DFT results

| Formula | Symmetry | Case | Functional | Remark | Result | measured |
|---|---|---|---|---|---|---|
| Co-Ni-Al compound CoNiAl2 | P4/mmm | at 4.5 GPa | EAM (force field) | - | volume per atom 11.3 Å³ per atom | - |
| Y8O8STe3 | P4/mmm | - | GGA-PBEsol | - | volume per atom 18.1 Å³ per atom | - |
| NiAs-type AuSn | - | - | r²SCAN | - | volume per atom 23.0 Å³ per atom | volume = 22.35 Å³/atom (diffraction) |
| W-Re compound W7Re | P-4m2 | - | r²SCAN | - | mass density 19.07 g cm⁻³; avg. NN distance r_NN 2.594 Å; unit cell dimension a 5.039 Å; unit-cell edge length c 5.052 Å; avg. NN distance at the Re site (14 neighbors) 2.931 Å | - |
| InPO3 | R3m | - | rev-vdW-DF2 | without LO-TO splitting | highest-frequency Γ mode without LO–TO splitting 983 cm⁻¹ | - |
| pyrite-type PtP2 | Pa-3 | - | DFT-LDA | - | calculated lowest direct bandgap 1.567 eV | - |
| TaSnTe4 | - | sheet, +2% biaxial strain in its plane | PET-OMAD-S (machine-learned potential) | without LO-TO splitting | highest-frequency Γ mode without LO–TO splitting 175 cm⁻¹ | - |
| In-Cu-Pt-Sn compound InCuPtSn | F-43m | - | SevenNet-l3i5 (machine-learned potential) | - | volume per atom 18.4 Å³ per atom | - |
| SnGe2Te3 | P-3m1 | - | TPSS | - | calculated band-gap energy 0.33 eV | - |
| Ga2B3N3P2 | Cm | - | GGA-PBEsol | - | calculated lowest direct bandgap 1.885 eV | - |
| HfCd | P4/nmm | - | GGA-PBE | - | in-plane ρλ product 14.16 10⁻¹⁶ Ω m²; bulk resistivity × MFP, c direction 19.17 10⁻¹⁶ Ω m² | - |
| CaZrO2I2 | P4mm | at 2 GPa | HSE06@PBE | - | calculated band-gap energy 2.15 eV | - |
| B2 ZrRu | Pm-3m | - | RPBE | - | volume per atom 17.8 Å³ per atom | volume = 17.16 Å³/atom (diffraction) |
| Na2Li6MnO6 | P63cm | - | PBE+U | - | volume per atom 11.0 Å³ per atom | - |
| barium telluride (BaTe) | Fm-3m | on the lattice of EuTe | HSEsol | - | calculated band-gap energy 1.53 eV | - |
| Ta3NbO10 | P4mm | - | TPSS | doubtful: it includes the strain energy of another functional's geometry | formation enthalpy -2.60 eV/atom | - |
| alpha-Zn3V2O8 | - | +2.4% biaxial strain in the (100) plane | PBE0 | - | calculated band-gap energy 5.01 eV | unstrained Zn3V2O8 (Cmce): band gap = 2.96 eV (powder, UV-vis absorption edge with integrating sphere) |
| thortveitite (Sc2Si2O7) | C2/m | +2% biaxial strain in the (001) plane, other dimensions held | GGA-PBEsol | doubtful | reciprocal of the direction-averaged inverse hole effective mass 2.056 m_e | - |
| HfNbCN | P4/mmm | +1% biaxial strain in the (001) plane | SevenNet-0 (machine-learned potential) | - | total energy per atom referenced to zero strain 4.592 meV per atom; average in-plane stress (tensile positive) 6.183 GPa | - |
| WGeSi | Ibam | -1.2% uniaxial strain along [010] | r²SCAN | - | longest Si bond length in the first coordination shell 2.696 Å; mean transverse strain ε_trans 0.166 % | - |
| MgPbSSe | R3m | -0.8% biaxial strain in the (11-20) plane | GGA-PBE | - | unit cell dimension a 4.019 Å; unit-cell edge length c 20.13 Å; mass density 6.016 g cm⁻³; avg. NN distance r_NN 2.769 Å; minimum first-shell distance around Se 2.780 Å; longest Se bond length in the first coordination shell 3.030 Å | - |
| Fe-Cu compound Fe5Cu3 | I4/mmm | - | DFT-LDA | - | calculated band-gap energy 0.00 eV | - |
| molybdenum telluride (MoTe2) | - | 2D slab, +2% biaxial strain in its plane | HSE | - | calculated band-gap energy 1.60 eV | - |
| rubidium cadmium chloride (RbCdCl3) | P63mc | on the lattice of RbCdBr3 | r²SCAN | - | avg. NN distance at the Cl site (2 neighbors) 2.664 Å | - |
| MgCdZnO3 | Cm | +1.5% shear strain between [010] and [001] | PBEsol+U | - | calculated band-gap energy 1.11 eV | - |
| GaAl3Sb2As2 | Pm | +2% uniaxial strain along [010] | GGA-PBEsol | - | volume per atom 26.1 Å³ per atom | - |
| scandium tantalum oxide (ScTaO4) | Cmmm | - | MACE-MPA-0+D3(BJ) (machine-learned potential) | - | Hill shear modulus 88.99 GPa; E_VRH 232.2 GPa | - |
| B2 TaRu | - | - | GGA-PBE | without LO-TO splitting | highest-frequency Γ mode without LO–TO splitting 136 cm⁻¹ | - |
| Mg4SnSiO8 | P3m1 | +1% uniaxial strain along [0001] | DFT-LDA | - | calculated lowest direct bandgap 2.841 eV | - |
| magnesium cadmium zinc telluride (MgCdZn2Te4) | Cm | -0.75% biaxial strain in the (001) plane | WC | - | calculated lowest direct bandgap 1.125 eV | - |
| W3MoS4Se4 | Pmm2 | at 0.5 GPa | rev-vdW-DF2 | - | calculated band-gap energy 0.70 eV | - |
| TiSiO4 | Cmmm | -0.8% biaxial strain in the (001) plane | GGA-PBE | - | longest Ti bond length in the first coordination shell 1.999 Å; relative change in the (001) interplanar spacing 0.469 % | - |